Computed values

LDA predicts that yttrium platinum silicide (Y<sub>2</sub>Pt<sub>3</sub>Si) (space group R-3m) has a mean atomic volume of 17.3 A^3/atom.
PBEsol gives strontium platinum oxide (SrPtO<sub>3</sub>) (space group P6<sub>3</sub>22) a mean atomic volume of 15.2 A^3/atom.
r²SCAN+rVV10 predicts that zirconium molybdenum silicide (ZrMoSi<sub>2</sub>) (space group Pmc2<sub>1</sub>) has a mean atomic volume of 15.7 A^3/atom.
r2SCAN predicts that Ti5WCu2 (space group I4/mmm) has a mean atomic volume of 15.4 A^3/atom.
PBEsol gives copper silicide (CuSi) (space group Immm) (P = 10 GPa) a mean atomic volume of 12.8 A^3/atom.
PBEsol gives Ga<sub>3</sub>NAs<sub>2</sub> (space group I-4m2) (+1% isotropic strain within the (001) plane) a mean atomic volume of 18.5 A^3/atom.
MS-PBEl gives TaNb<sub>5</sub>Ru<sub>2</sub> intermetallic (space group I4/mmm) a mean atomic volume of 16.7 A^3/atom.
Measurements on unstrained Ir (Fm-3m) find a volume of 14.15 Å³/atom (diffraction). MEAM (force field) predicts that face-centered cubic Ir (-0.8% isotropic strain within the (111) plane) has a mean atomic volume of 14.0 A^3/atom.
PBEsol gives Zr<sub>2</sub>CoIr<sub>3</sub>In<sub>2</sub> intermetallic (space group C222) (+3% isotropic strain within the (010) plane) a mean atomic volume of 16.6 A^3/atom.
MACE-MPA-0 (machine-learned potential) gives YSi<sub>2</sub>TaS<sub>8</sub> (space group I-4m2) a mean atomic volume of 21.9 A^3/atom.
PBEsol gives yttrium indium fluoride (YInF<sub>4</sub>) (space group C2/c) a mean atomic volume of 18.6 A^3/atom.
PBEsol gives Cs<sub>2</sub>SeBr<sub>6</sub> (space group Fm-3m) a mean atomic volume of 33.9 A^3/atom.
r²SCAN+D4 gives barium calcium telluride (BaCa<sub>3</sub>Te<sub>4</sub>) (space group P4/mmm) a mean atomic volume of 35.4 A^3/atom.
vdW-DF-cx gives nickel tantalum oxide (NiTaO<sub>4</sub>) (space group I-4m2) a mean atomic volume of 11.5 A^3/atom.
SCAN predicts that Li<sub>2</sub>SiF<sub>6</sub> (space group P-31m) has a mean atomic volume of 8.9 A^3/atom.
HISS predicts that hafnium selenide (HfSe) (space group P6<sub>3</sub>/mmc) has a mean atomic volume of 18.9 A^3/atom.